Computed values

## MgZn4Se5 in I-4m2
HSE results
theoretical Eg^dir: 2.602 eV
hole effective mass (harmonic mean over directions): 0.346 m0

## Pb5Mg2S5Se2 in R3m
GGA-PBEsol results
C33: 96.74 GPa
C44: 46.17 GPa
Poisson's ratio νH in the Hill approximation: 0.276
polycrystalline P-wave velocity: 3.889 km/s
polycrystalline transverse sound velocity: 2.164 km/s
Debye temperature (elastic): 248.2 K

## CoMoN2 in P6_3mc
MS1 results
net spin moment: 0.60 μ_B/atom

## TaMo6 in R-3m
EAM (force field) results
cell volume per atom: 15.9 Å³ per atom

## HfCu3 in Pm-3m, at the lattice parameters of VCu3
AM05+SOC results
average DOS within approximately ±0.2 eV of the Fermi level: 1.014 states/eV per atom

## HfTaPt10 in C2/m, -2% biaxial strain parallel to (001)
GGA-PBEsol results
remark: doubtful
strain energy: 13.19 meV/atom

## MgScNO in Pmma
DD-r2SCANH results
theoretical Eg: 4.08 eV

## RuPdP in F-43m
r²SCAN results
cell volume per atom: 14.3 Å³ per atom

## Zr2AgGa in P4/mmm
r2SCAN+SOC results
cell volume per atom: 19.1 Å³ per atom

## Cd3Zn2Te5 in I-4m2
AK13 results
⟨ε∞⟩: 6.763
long-wavelength refractive index n∞ averaged over polarisation directions: 2.601

## TiRu2CN2 in P-3m1
r²SCAN results
density ρ: 8.103 g cm⁻³
average nearest-neighbor distance: 2.090 Å
lattice parameter a: 3.158 Å
c: 6.880 Å
average of the 6 shortest interatomic distances from the Ru site: 2.185 Å

## MgCdPb2P4 in I-4
GGA-PBEsol results
remark: without LO-TO splitting
highest optical phonon frequency at Γ: 352 cm-1

## Ti4Zn in I4/mmm
GGA-PBEsol results
average DOS within approximately ±0.2 eV of the Fermi level: 1.200 states/eV per atom
G_VRH: 42.84 GPa
E_VRH: 114.4 GPa
C11: 167.0 GPa
C12: 72.00 GPa
C13: 103.7 GPa

## Fe3N in P6322
optB86b-vdW results
net spin moment: 1.47 μ_B/atom
expt.: saturation moment per atom 1.49 μB (ε, 298 K)

## SrAlInSnO6 in R3, -2% biaxial strain parallel to (11-20)
GGA-PBEsol results
strain energy: 7.558 meV/atom
mean in-plane stress (negative in compression): -4.334 GPa

## GaB2P3 in P3m1
HLE16 results
⟨ε∞⟩: 8.804
long-wavelength refractive index n∞ averaged over polarisation directions: 2.967

## Y5Ag in P4/mmm
GGA-PBEsol results
cell volume per atom: 28.4 Å³ per atom

## Sr2BiI in R-3m
SCAN0 results
theoretical Eg: 2.38 eV

## La2S2BrI in Pmm2
SG4 results
remark: doubtful
electron effective mass: 2.51 m0

## 4H-Ge
optPBE-vdW results
cell volume per atom: 24.1 Å³ per atom
expt.: Ge (Fd-3m): volume 22.64 Å³/atom (298 K, diffraction)

## W4Se5Te3 in P3m1
optB88-vdW results
cell volume per atom: 23.3 Å³ per atom

## Cd3PFI2 in Pm
GGA-PBEsol results
remark: doubtful
hole effective mass (harmonic mean over directions): 0.298 m0

## Mo2Ru in I4/mmm
revTPSS results
formation energy per atom: 0.23 eV per atom

## FeSb2 in I4/mcm
HSEsol results
average DOS within approximately ±0.2 eV of the Fermi level: 0.343 states/eV per atom
spin polarization near the Fermi level: 17.46 %
highest spin magnetic moment among all atomic sites: 3.124 μ_B

## MgTiRuIr in F-43m, +2% biaxial strain in the (111) plane, other dimensions held
PET-MAD-S 1.6 (machine-learned potential) results
frequency of the lowest Γ-point optical mode (negative values denote imaginary frequencies): 157.2 cm-1

## CdI2-type HfS2, +4.5% [1-100]/[11-20] shear strain
r2SCAN+rVV10 results
theoretical Eg^dir: 2.017 eV

## Ba3B2Sn3O12 in P-62m
SevenNet-0 (machine-learned potential) results
remark: without LO-TO splitting
highest optical phonon frequency at Γ: 1297 cm-1

## BaCu3O4 in Cmmm
optB86b-vdW results
net spin moment: 0.07 μ_B/atom

## NaLiCdO2 in C2/m, +1.5% biaxial strain parallel to (001)
r²SCAN results
strain energy: 2.274 meV/atom
mean in-plane stress (negative in compression): 1.869 GPa

## HfTi2Mo in Immm
LAK results
average DOS within approximately ±0.2 eV of the Fermi level: 0.994 states/eV per atom
average vF: 3.098 10⁵ m/s

## Ta4Nb2Mo3W3 in I4/mmm
PET-OMat-S (machine-learned potential) results
formation energy per atom: -0.11 eV per atom

## TiNbAl6 in P4/mmm
GGA-PBEsol results
remark: without LO-TO splitting
highest optical phonon frequency at Γ: 357 cm-1